GeTiO4 (space group Cmmm) was studied in GW (G₀W₀@PBE), where its computed electronic band gap equals 2.88 eV.

In experiments on CuAlO2 (R-3m) at ambient pressure, the electronic permittivity is 5.1 (single crystal, in the basal plane, fit to refractive-index dispersion from interference fringes). Within PBEsol, 2H-CuAlO2 (space group P63/mmc) (at 8 GPa) is found to have a min. optical phonon freq. at Γ (imag. as negative) of 68.12 cm-1 and a relative permittivity εr (electronic contribution, averaged over directions) of 5.764.

Within r2SCAN, Co2RuO4 (space group Imma) is found to have a DOS within ~0.4 eV of EF of 0.267 states/eV per atom, a spin polarization around the Fermi energy of 38.78 % and a maximum local spin moment of 2.342 Bohr magnetons.

Within PBEsol, SnGeSc2Sb2S8 (space group C222) (remark: doubtful: the gap is so narrow that the bands may be inverted) is found to have a mh* (harmonic average over directions) of 0.099 m_e.

HfMoS2Te2 (space group P3m1) (ε_biax = -0.8% in the (0001) plane) was studied in LDA, where its computed electronic band gap equals 0.00 eV.

Within PBEsol+D3(BJ), ordered Ga0.75Al0.25Sb (space group Cm) (ε_biax = -1.2% in the (001) plane) is found to have an average volume per atom of 27.9 Å³/atom.

MnP-type NiGe (ε_biax = -3% in the (010) plane) was studied in PBE (remark: doubtful), where its E_strain equals 11.78 meV per atom.

half-Heusler YNiBi (space group F-43m) (+3% (001) biaxial strain, out-of-plane dimension fixed) was studied in PET-OMAD-S (machine-learned potential), where its E_strain equals 24.19 meV per atom and its ⟨σ∥⟩ (tension positive) equals 5.456 GPa.

Within r2SCAN, PtHg2 (space group P4/mmm) (under uniaxial strain of +1.5% in the [110] direction) is found to have a computed electronic band gap of 0.00 eV.

CrCoBr4 (space group Cmmm) (at 6 GPa) was studied in PBEsol, where its average volume per atom equals 20.4 Å³/atom.

HfNb2MoN4 (space group Cm) was studied in PET-MAD-S 1.6 (machine-learned potential), where its isotropic shear modulus μ (Hill approximation) equals 170.8 GPa, its isotropic Young's modulus in the Voigt–Reuss–Hill (VRH) scheme equals 413.3 GPa, its polycrystalline Poisson's ratio ν (Hill average) equals 0.210, its aggregate compressional wave velocity VP equals 6.804 km/s, its isotropic aggregate VS equals 4.124 km/s and its Debye temperature from elastic wave velocities equals 616.4 K.

Within PBEsol, W2Ta2GeSi7 (space group Pm) is found to have a mass per unit volume of 9.801 g/cm3, a ⟨dNN⟩ of 2.629 Å, a unit-cell edge length a of 4.617 Å, a b of 4.596 Å, a c-axis lattice parameter of 7.974 Å and a lattice angle β of the conventional cell of 90.42 °.

TaMo2N3 (space group P-6m2) was studied in PBEsol, where its enthalpy of formation equals -0.77 eV atom⁻¹.

Within GFN1-xTB (tight binding), InGa5P3As3 (space group P3m1) is found to have an isotropic shear modulus μ (Hill approximation) of 27.67 GPa, an isotropic Young's modulus in the Voigt–Reuss–Hill (VRH) scheme of 72.72 GPa, a c11 of 106.1 GPa, a c12 of 47.97 GPa, a c13 of 41.26 GPa and a c33 of 113.6 GPa.

Within PBEsol, antiperovskite Sc3InN (space group Pm-3m) (remark: doubtful) is found to have a N(EF) of 0.460 states/eV per atom.

La4C2N5 (space group C2/m) was studied in r²SCAN+D4 (remark: doubtful: it includes the strain energy of another functional's geometry), where its enthalpy of formation equals -1.30 eV atom⁻¹.